DFT results

lanthanum cobalt gallium carbide (La2Co2Ga2C) in #12, (20-1) face, outermost layer Ga, subsurface Co
functional: DFT (r2SCAN)
workfunction: 4.1 eV

calcium iridium oxide (CaIrO4) in #4, (11-1) face, outermost layer O, subsurface O, O and O
functional: DFT (r2SCAN)
workfunction: 6.0 eV

Mn3PdN antiperovskite(111), outermost layer half a layer of N, subsurface Mn3Pd
functional: DFT (r2SCAN)
workfunction: 4.8 eV

YMgCu4 intermetallic in #216, (100) face, outermost layer half a layer of Mg, subsurface 2 Cu
functional: DFT (r2SCAN)
workfunction: 3.8 eV

Cu3AsS4(111) in #215, outermost layer 4 S, subsurface Cu3As
functional: DFT (r2SCAN)
workfunction: 6.0 eV

barium ruthenium germanide (BaRu2Ge2) in #70, (010) face, outermost layer Ge, subsurface BaRu2
functional: DFT (r2SCAN)
workfunction: 3.8 eV

barium lanthanum tantalum nitride (BaLa2Ta2N6) in #139, (001) face, outermost layer half a layer of Ba, subsurface 2 N
functional: DFT (r2SCAN)
workfunction: 1.0 eV

AgPdRhO4 in Imma, (110) surface, ending in half a plane of Ag over 2 O
functional: DFT (r2SCAN)
workfunction: 5.1 eV

CeMg intermetallic in #123, (211) face, outermost layer CeMg, subsurface CeMg
functional: DFT (r2SCAN)
workfunction: 3.0 eV

nickel silicide (NiSi64) in #215, (100) face, outermost layer 8 Si, subsurface 8 Si, 8 Si, 8 Si, 8 Si, 8 Si and NiSi8
functional: DFT (r2SCAN)
workfunction: 5.3 eV

Ba2Pd5In4 intermetallic in #69, (111) face, outermost layer half a layer of Pd, subsurface Ba
functional: DFT (r2SCAN)
workfunction: 2.9 eV

Sr2Bi in I4/mmm, (103) surface, ending in half a plane of Sr over Sr and Bi
functional: r2SCAN+rVV10
workfunction: 2.4 eV

NiIrCuGa intermetallic in #216, (100) face, outermost layer NiIr, subsurface CuGa
functional: DFT (r2SCAN)
workfunction: 4.8 eV

Zr3Pd4Bi2Sb2 in I-42m, (101) surface, ending in half a plane of Bi over Pd
functional: DFT (r2SCAN)
workfunction: 4.1 eV

C14 MoBe2(10-11), outermost layer MoBe, subsurface Be
functional: DFT (r2SCAN)
workfunction: 4.4 eV

Ag2Ni2AsO6 in C2/m, (010) surface, ending in AgNiO2 over AsO2
functional: DFT (r2SCAN)
workfunction: 4.9 eV

rhodium bismuth sulfide (Rh7Bi4S4) in #12, (001) face, outermost layer half a layer of Rh, subsurface Rh and 2 S
functional: DFT (r2SCAN)
workfunction: 4.6 eV

La4ZnGa3 intermetallic in #139, (001) face, outermost layer ZnGa, subsurface 2 La
functional: DFT (r2SCAN)
workfunction: 4.3 eV

calcium nitride (Ca2N) in #166, (0001) face, outermost layer Ca, subsurface N
functional: r2SCAN+rVV10
workfunction: 3.6 eV
experimental value: Ca2N (R-3m): work function 3.5 eV (photoemission)

Y3Ni4Al2 intermetallic in #12, (100) face, outermost layer half a layer of Y, subsurface Ni
functional: DFT (r2SCAN)
workfunction: 3.0 eV

uranium nickel germanide (UNi2Ge2) in #139, (103) face, outermost layer Ni, subsurface Ge
functional: DFT (r2SCAN)
workfunction: 4.1 eV

θ-CuGa2 in P4/mmm, (101) surface, ending in Ga over Cu
functional: DFT (r2SCAN)
workfunction: 4.3 eV

LuCu2 intermetallic in #74, (101) face, outermost layer 2 Cu, subsurface Lu
functional: DFT (r2SCAN)
workfunction: 4.3 eV

W3Mo in P4/mmm, (110) surface, ending in WMo over 2 W
functional: DFT (r2SCAN)
workfunction: 4.0 eV

TaW3 intermetallic in #71, (101) face, outermost layer W, subsurface W and Ta
functional: DFT (r2SCAN)
workfunction: 3.8 eV

Te(100) in #12, outermost layer Te, subsurface Te
functional: r2SCAN+rVV10
workfunction: 4.6 eV
experimental value: Te (A8, P3121): work function 4.76 eV (photoelectric)

PrSbTe in P4/nmm, (001) surface, ending in Te over Pr
functional: r2SCAN+rVV10
workfunction: 5.6 eV

ZrFe4Al8 intermetallic in #139, (101) face, outermost layer ZrFe2Al2, subsurface Al
functional: DFT (r2SCAN)
workfunction: 4.2 eV

Ca3IrIn3Sn2 intermetallic in #189, (11-20) face, outermost layer In, subsurface 2 Ca
functional: DFT (r2SCAN)
workfunction: 2.9 eV

TmNi4Au intermetallic in #216, (100) face, outermost layer half a layer of Au, subsurface 2 Ni
functional: DFT (r2SCAN)
workfunction: 4.7 eV

C15 HfFe2 in Fd-3m, (100) surface, ending in half a plane of Hf over 2 Fe
functional: DFT (r2SCAN)
workfunction: 3.9 eV

CrNi2Ir intermetallic in #119, (101) face, outermost layer half a layer of Ni, subsurface Ni and Ir
functional: DFT (r2SCAN)
workfunction: 4.7 eV